Li₂O (P4₂/mnm, tetragonal), (101) face, 10.0 Å film by EV93 -> ionization potential 3.69 eV
Ti2WAgAl8 (P4mm) by r2SCAN meta-GGA -> lattice constant a 4.017 Å, lattice constant c 11.53 Å
CoNi₂Sn₄ (C2/m, monoclinic), (110) face, 3.8 Å film by DFT (PBEsol) -> surface energy 1.29 J/m2
Mo₂TaW₂ (R-3m, rhombohedral), (0001) face, 9.1 Å film by HSE03 -> work function 4.13 eV
LiAgGa2Se4 (I-4), Te substituting for Se, 1 in 20 by HISS -> computed widest gap near the Fermi level 2.733 eV, computed gap between filled and empty levels 2.733 eV [experiment: undoped Li0.5Ag0.5GaSe2 (alloy, I-42d): band gap 2.2 eV]
GaPd₂Y (Pnma, orthorhombic), (001) face, 8.3 Å film by WC -> density of states within about 0.2 eV of the Fermi level 0.520 states/eV per atom
ScZr3Ru4 (R-3m), (10-10) surface, 3.9 Å film by DFT (PBEsol) -> work function 3.59 eV
Si₄TaW (P4/mmm, tetragonal) by MS0 -> density of states within about 0.2 eV of the Fermi level 0.210 states/eV per atom
BC₃K₂N₃ (Fdd2, orthorhombic), (010) face, 13.3 Å film by r2SCAN meta-GGA -> electron affinity 1.24 eV
AuBiIn₂Sn (P3m1, trigonal), (11-20) face, 4.5 Å film by DFT (PBEsol) -> surface energy 0.43 J/m2
In₅NP₂Sb₂ (R3m, rhombohedral) by DFT (PBEsol) (remark: without LO-TO splitting) -> highest zone-center phonon 506 cm-1
Sr3Ni4Ge4 (I-43m), neutral Sr vacancy, 33-atom cell by BEEF-vdW -> density of states within about 0.4 eV of the Fermi level 0.618 states/eV per atom
GdPd2Si (Pnma), (001) surface, 8.3 Å film by r2SCAN meta-GGA -> magnetic moment 1.81 μB/atom
tetragonal SrTiO3 (I4/mcm), Re substituting for Ti, 1 in 8 by r2SCAN+D3(BJ)-ATM -> net spin moment of the cell 3 μB, largest spin moment on one atom 1.391 μB
AlGa₅Mg₆ (Immm, orthorhombic), V_Mg× (next to 2 Al, 6 Ga and 4 Mg), 36-atom cell, from the pure elements by DFT (PBEsol) -> formation energy 0.73 eV
Ir₄Ti₄Zr₅ (I4/m, tetragonal), (110) face, 14.9 Å film by HSE06 hybrid DFT (remark: doubtful: it includes the strain energy of another functional's geometry) -> surface energy 2.28 J/m2
CoPd (P-6m2, hexagonal), (11-20) face, 5.3 Å film by HSE06 hybrid DFT -> computed band gap 0.00 eV [experiment: bulk Pd0.5Co0.5 (alloy): band gap 0 eV (metallic, no gap)]
Na3As-type Na₃P, (10-10) face, 4.3 Å film by r2SCAN meta-GGA -> ionization potential 2.22 eV
Al₂La₅Sn (I4/mcm, tetragonal), Al_Sn×, 32-atom cell by r2SCAN meta-GGA -> mean outward shift of the defect site's first shell of neighbours -0.039 Å, largest shift of a host atom 0.131 Å
Heusler Cu₂GaSc (Fm-3m, cubic), Lu_Sc, 1 in 8 by r2SCAN meta-GGA -> density of states within about 0.4 eV of the Fermi level 0.325 states/eV per atom
Cu₂LiSSe₃Ta (Cm, monoclinic) by DFT (PBEsol) -> transverse speed of sound in a polycrystal 1.590 km/s, elastic Debye temperature 183.3 K
Mo₆NbW (P4/mmm, tetragonal), Mo_Nb×, 32-atom cell by HSEsol -> density of states within about 0.4 eV of the Fermi level 0.396 states/eV per atom
Mg₂Pt₃Si (R-3m, rhombohedral), Pb_Mg, 1 in 8 by LAK (remark: doubtful: it includes the strain energy of another functional's geometry) -> substitution energy 2.32 eV
AgAl₂Cu₃ (P3m1, trigonal) by DFT (PBEsol) -> elastic constant C33 236.8 GPa, elastic constant C44 43.67 GPa, Poisson's ratio (Hill average) 0.354, longitudinal speed of sound in a polycrystal 5.035 km/s, transverse speed of sound in a polycrystal 2.391 km/s, elastic Debye temperature 335.5 K